tetragonal Re2Al (I4/mmm)
functional: r2SCAN+D3
volume per atom: 14.0 Å3/atom

cubic Tl3TaS4 (I-43m), geometry: r2SCAN-rVV10
functional: HSE06 with spin-orbit coupling
theoretical energy band gap: 2.68 eV
experiment: band gap = 2.7 eV (optical absorption edge)